DFT-PBEsol gives tetragonal VMoC (I-4m2, no. 119) a frequency of the lowest Γ-point optical mode (negative values denote imaginary frequencies) of 155.8 1/cm, a phonon contribution to the basal-plane electrical resistivity at 300 K of 33.52 micro-ohm cm, a phonon-induced electrical resistivity in the c direction at 300 K of 115.6 micro-ohm cm, an e-ph coupling constant of 0.552 and an electron mean free path (EMFP) at 300 K of 2.891 nm.
PBE+rVV10L predicts that AlB2-type NbB2 (P6/mmm) has a ρ0λ within the basal plane of 6.097 10⁻¹⁶ Ω m² and a ρ0λ along c of 5.911 10⁻¹⁶ Ω m².
PET-MAD-S 1.6 (machine-learned potential) gives tetragonal ScInN₂ (P4/mmm, no. 123) (+3.6% shear strain between [001] and [110]) a strain-induced change in total energy of 6.617 meV/atom and a shear stress τ of 4.883 GPa.
DFT-PBEsol gives tetragonal Ti₂NbCN₂ (I4mm, no. 107) a frequency of the lowest Γ-point optical mode (negative values denote imaginary frequencies) of 185.6 1/cm.
DFT-PBEsol gives breithauptite (NiSb) (+1.5% uniaxial strain along [0001]) a frequency of the lowest Γ-point optical mode (negative values denote imaginary frequencies) of 136.3 1/cm, a phonon contribution to the basal-plane electrical resistivity at 300 K of 7.882 micro-ohm cm, a phonon-induced electrical resistivity in the c direction at 300 K of 9.980 micro-ohm cm, an e-ph coupling constant of 0.274 and an electron mean free path (EMFP) at 300 K of 12.21 nm.
DFT-PBE predicts that VMn (Pm-3m) has an average volume per atom of 11.9 Å³/atom. Experiment gives it a volume of 12.19 Å³/atom (diffraction).
DFT-PBE gives B2 CaCd (Pm-3m, no. 221) a Debye temperature from elastic wave velocities of 222.5 K.
DFT-PBE gives tetragonal TiTaW₂ (P4mm, no. 99) an electronic density of states near the Fermi level (within about 0.2 eV) of 1.130 states/eV per atom and an average Fermi velocity of 4.390 10⁵ m/s.
DFT-PBEsol predicts that rock-salt TaC (Fm-3m, no. 225) (+1.6% biaxial strain in the (001) plane) has an electronic density of states near the Fermi level (within about 0.2 eV) of 0.322 states/eV per atom, an average Fermi velocity of 9.403 10⁵ m/s, a Drude plasma energy ħω_p averaged over directions of 8.159 eV, an intraband plasma energy for polarisation parallel to the basal plane of 8.127 eV, an ωp ∥ c of 8.221 eV and a ρ0λ averaged over transport directions of 7.033 10⁻¹⁶ Ω m². In the lab, unstrained TaC (Fm-3m) shows a plasma energy of 7.9 eV (fit to optical phase data).
MS2 gives cubic PtIn₂ (Fm-3m, no. 225) an average volume per atom of 21.4 Å³/atom. In experiments on PtIn2 (Fm-3m), the volume is 21.37 Å³/atom (diffraction).
PET-OMAD-S (machine-learned potential) predicts that monteponite (CdO) (at 8 GPa) (remark: without LO-TO splitting) has a maximum zone-center phonon frequency (no LO-TO splitting) of 305 1/cm. Experimentally, CdO (rocksalt, Fm-3m) at ambient pressure has a highest zone-centre phonon of 262 cm⁻¹ (infrared measurements).
DFT (LDA) predicts that NaCl-type NaBr (-0.5% biaxial strain in the (110) plane) has a computed minimum direct band gap of 3.848 eV. When unstrained NaBr (Fm-3m) is measured, the band gap is 7.1 eV.
DFT-PBEsol gives cubic K (Im-3m, no. 229) (at 2 GPa) an elastic stiffness coefficient c44 of 4.68 GPa and a ν (Hill average) of 0.394. As measured, K (bcc, Im-3m) at ambient pressure has a C44 of 1.88 GPa (single crystal, 295 K, adiabatic) and a Poisson's ratio of 0.35.
PET-OMAD-S (machine-learned potential) predicts that tetragonal HfTi₂N₃ (I4/mmm, no. 139) has an elastic stiffness coefficient c44 of 113.4 GPa, a ν (Hill average) of 0.244, a longitudinal sound speed in the polycrystalline material of 7.242 km s⁻¹, a polycrystalline transverse sound velocity of 4.216 km s⁻¹ and a Debye temperature from elastic wave velocities of 643.8 K.
PET-OMAD-S (machine-learned potential) gives tetragonal Zn₂STe (P-4m2, no. 115) (remark: without LO-TO splitting) a maximum zone-center phonon frequency (no LO-TO splitting) of 265 1/cm.
DFT-PBEsol gives tetragonal TiTa₂NbC₄ (I-4m2, no. 119) an electronic density of states near the Fermi level (within about 0.2 eV) of 0.315 states/eV per atom, a GH of 227.6 GPa, a Young's modulus (Voigt–Reuss–Hill average) of 552.4 GPa, an elastic stiffness coefficient c11 of 723.6 GPa, an elastic stiffness coefficient c12 of 121.1 GPa and an elastic stiffness coefficient c13 of 123.0 GPa.